We ran PBE+D3(BJ) on Se (C2/m) and found that its mass density is 5.943 g/cm^3, its mean nearest-neighbor separation is 2.667 Å, its unit-cell edge length a is 6.741 Å, its lattice parameter b is 3.804 Å, its cell length c is 5.165 Å and its β angle of the conventional unit cell is 91.26 °. As measured, Se (gray, hexagonal, P3121) has a density of 4.809 g/cm³.

When PtNi3Si4 (R3) is calculated with PBE, the mass density is 8.045 g/cm^3, the mean nearest-neighbor separation is 2.388 Å, the unit-cell edge length a is 6.567 Å, the cell length c is 8.016 Å and the average distance from the Pt site to its 7 nearest neighbors is 2.537 Å.

When double perovskite Cs2AgAsCl6 (Fm-3m) (+2.4% uniaxial strain along [001]) is calculated with PBE, the mass density is 3.696 g/cm^3, the mean nearest-neighbor separation is 2.787 Å, the minimum distance from Cs to its nearest neighbors is 3.710 Å, the largest Cs–ligand distance in the first coordination shell is 3.767 Å and the mean ε_trans is -0.758 %.

We ran PBE on MgGeO3 (C2/c) and found that its mass density is 3.936 g/cm^3, its mean nearest-neighbor separation is 1.815 Å, its unit-cell edge length a is 10.67 Å, its lattice parameter b is 8.976 Å, its cell length c is 5.563 Å and its β angle of the conventional unit cell is 113.3 °. As measured, MgGeO3 (C2/c) has a = 9.59, b = 8.923, c = 5.155 Å (high clinopyroxene, 40 K, X-ray powder diffraction, on the paper's own axes). As measured, MgGeO3 (ilmenite, R-3) has a density of 4.97 g/cm³.

We ran PBEsol on Ga2PSb (P3m1) and found that its mass density is 5.018 g/cm^3, its mean nearest-neighbor separation is 2.435 Å, its unit-cell edge length a is 4.069 Å, its cell length c is 6.741 Å and its average distance from the P site to its 4 nearest neighbors is 2.429 Å.

We ran PBEsol on Al3AsSb2 (Imm2) and found that its mass density is 4.106 g/cm^3, its mean nearest-neighbor separation is 2.534 Å, its unit-cell edge length a is 4.250 Å, its lattice parameter b is 12.72 Å, its cell length c is 5.977 Å and its average distance from the Al site to its 4 nearest neighbors is 2.598 Å.

We ran r²SCAN on CdS (R3m) and found that its mass density is 4.711 g/cm^3, its mean nearest-neighbor separation is 2.547 Å, its unit-cell edge length a is 4.163 Å, its cell length c is 50.90 Å and its minimum nearest-neighbour distance for Cd is 2.546 Å. As measured, CdS (greenockite, P63mc) has a density of 4.9 g/cm³ (298 K, specific gravity).

We ran r²SCAN on Sr2CaTi3O9 (P4/mmm) and found that its mass density is 4.733 g/cm^3, its mean nearest-neighbor separation is 2.098 Å, its unit-cell edge length a is 3.889 Å, its cell length c is 11.66 Å and its average distance from the Ti site to its 6 nearest neighbors is 1.944 Å.

We ran PBE+D3(BJ) on Hf2Se3Te (P-3m1) (P3m1 order with 12% unlike pairs) and found that its mass density is 7.915 g/cm^3, its mean nearest-neighbor separation is 2.717 Å, its unit-cell edge length a is 3.745 Å and its cell length c is 24.93 Å.

When Pt2ZrGeN4 (Cm) is calculated with PBEsol, the mass density is 9.418 g/cm^3, the mean nearest-neighbor separation is 1.918 Å, the unit-cell edge length a is 8.581 Å, the lattice parameter b is 5.954 Å, the cell length c is 5.341 Å and the β angle of the conventional unit cell is 128.0 °.

We ran PBEsol on B2 MgY (Pm-3m) and found that its mass density is 3.542 g/cm^3, its mean nearest-neighbor separation is 3.255 Å, its unit-cell edge length a is 3.758 Å and its average distance from the Y site to its 8 nearest neighbors is 3.255 Å. As measured, it has a = 3.76 Å (CsCl type).

We ran PBE on ZnHfO3 (R3c) and found that its mass density is 8.176 g/cm^3, its mean nearest-neighbor separation is 2.018 Å, its unit-cell edge length a is 5.329 Å, its cell length c is 14.46 Å and its average distance from the Hf site to its 3 nearest neighbors is 2.063 Å.